GeSi5N8 (Pm), biaxially strained by -3% in the (001) plane | DFT-PBE | average volume per atom: 10.5 Å3/atom
In2NAs (P-4m2) | DFT-PBEsol | ρ_calc: 6.250 g/cm³ | mean nearest-neighbor separation: 2.325 Å | lattice parameter along the a axis: 3.908 Å | lattice parameter c: 5.543 Å | average distance from the N site to its 4 nearest neighbors: 2.244 Å
Nb2CN (P3m1), +3.6% uniaxial strain along [1-100], other dimensions held | DFT-PBEsol | mean nearest-neighbor separation: 2.039 Å | smallest first-neighbour distance of nitrogen: 2.036 Å | maximum first-shell bond length around nitrogen: 2.110 Å
MgSnSeTe (P4/mmm), +0.75% uniaxial strain along [110] | DFT (LDA) | strain energy: 0.404 meV/atom | uniaxial stress σ (positive in tension): 0.744 GPa
RuCoNiSi6 (P3m1), +1% uniaxial strain parallel to [1-100] | DFT-PBEsol | average DOS within approximately ±0.2 eV of the Fermi level: 0.344 states/eV per atom | strain energy: 0.592 meV/atom | uniaxial stress σ (positive in tension): 1.425 GPa
V2O2ClBr, sheet, +1.6% biaxial strain in its plane | DFT-PBE | electronic density of states at the Fermi level N(E_F): 0.839 states/eV per atom | spin polarization near the Fermi level: 100 % | largest single-site spin moment (m_max): 1.859 μB | strain energy: 2.894 meV/atom | average in-plane stress (tensile positive): 1.335 N/m
Ba2BiTaO6 (I4/m), +1.2% uniaxial strain parallel to [001] | DFT (LDA) | strain energy: 1.595 meV/atom | uniaxial stress σ (positive in tension): 2.845 GPa
Fe2CoPd2Ni3 (C2/m), biaxially strained by -0.8% in the (010) plane | DFT-PBEsol | average volume per atom: 11.7 Å3/atom
Al3InP4 (P-43m), biaxially strained by -0.5% in the (001) plane | DFT-PBEsol | ρ_calc: 3.091 g/cm³ | mean nearest-neighbor separation: 2.391 Å | smallest first-neighbour distance of aluminum: 2.374 Å | maximum first-shell bond length around aluminum: 2.374 Å | out-of-plane strain ε_⊥ for the (001) orientation: 0.528 %
LaCrGe3 (P63/mmc), biaxially strained by -2% in the (0001) plane | PW91 | net magnetic moment μ: 0.27 μ_B/atom; vs observed: unstrained LaCrGe3 (hexagonal, P63/mmc): saturation moment per atom 0.24 μB (magnetization)
IrO2 (P42/mnm), -1% biaxial strain in the (110) plane | DFT-r2SCAN | out-of-plane strain ε_⊥ for the (110) orientation: 0.560 %
CSiO4 (F-43m) | DFT-PBEsol | modulus of rigidity (Hill average): 70.83 GPa | Young's modulus E in the Hill approximation: 188.4 GPa | C11: 240.3 GPa | C12: 156.5 GPa | C44: 100.7 GPa
TiAl (P-6m2), -1% biaxial strain in the (0001) plane | PET-OMat-S (machine-learned potential) | softest optical mode frequency at q = 0 (negative if unstable): 179.9 cm-1
AlBN2 (P3m1), at 5 GPa | DFT (LDA) | hole eff. mass (directional harmonic avg.): 0.921 m_0
Ga3P2N, two-dimensional structure | DFT-r2SCAN | hole eff. mass (directional harmonic avg.): 0.675 m_0
Ga2AlAs2Sb (I-4m2), biaxially strained by +1% in the (001) plane | DFT-PBEsol | strain energy: 1.492 meV/atom | mean in-plane stress σ_∥ (positive = tensile): 0.969 GPa
stannite copper zinc silicon selenide | DFT (LDA) | m_e*: 0.07 m_0
CuZn5O6 (P-4m2) | DFT-PBE | average DOS within approximately ±0.4 eV of the Fermi level: 0.233 states/eV per atom | spin polarization near the Fermi level: -56.95 % | largest single-site spin moment (m_max): 0.573 μB
Cs2RbNi2F7 (I4/mmm) | PBE+U | lattice parameter along the a axis: 4.204 Å | lattice parameter c: 23.15 Å
Cd4SSeTe2 (Pm) | HSE06@PBE | calculated lowest direct bandgap: 0.858 eV
SrCaNi4As4 (C2/m), +3% uniaxial strain parallel to [100] | DFT-PBEsol | maximum first-shell bond length around arsenic: 2.763 Å | average lateral strain: -0.697 %
Cu5Co3 (P-6m2) | DFT-r2SCAN (remark: doubtful: it includes the strain energy of another functional's geometry) | heat of formation: 0.41 eV per atom
Zr2Ag (I4/mmm) | PET-MAD-S 1.6 (machine-learned potential) | average volume per atom: 21.4 Å3/atom; vs observed: volume 21.08 Å³/atom (diffraction)
quartz-type gallium arsenate | DFT-PBEsol | heat of formation: -1.48 eV per atom; vs observed: formation enthalpy -240.6 kcal/mol (298 K)
orthorhombic chromium vanadate | MACE-MPA-0 (machine-learned potential) | average volume per atom: 12.4 Å3/atom; vs observed: volume 11.38 Å³/atom (diffraction)
NaMn3Fe2O8 (R3m) | DFT-r2SCAN | largest single-site spin moment (m_max): 4.130 μB
NbMnCoTl (F-43m) | DFT-r2SCAN (remark: not the ground state) | net magnetic moment μ: 1.04 μ_B/atom
theta-alumina | DFT-HSE06 | calculated lowest direct bandgap: 6.789 eV; vs observed: Al2O3 (α, R-3c): band gap 8.8 eV (direct)
Y2NAs (P3m1) | BLYP | average volume per atom: 25.9 Å3/atom
ZrWCB (R3m), shear strain of +2.25% between the [0001] and [1-100] directions | DFT-PBE | mean nearest-neighbor separation: 2.230 Å | smallest first-neighbour distance of tungsten: 2.194 Å | maximum first-shell bond length around tungsten: 2.255 Å
ScInN2 (R-3m) | MACE-MPA-0 (machine-learned potential) | softest optical mode frequency at q = 0 (negative if unstable): 93.14 cm-1
TaVO4 (Cmmm), without spin polarization | revPBE (remark: doubtful: it includes the strain energy of another functional's geometry) | energy relative to the ferromagnetically initialized configuration: 660.7 meV per V atom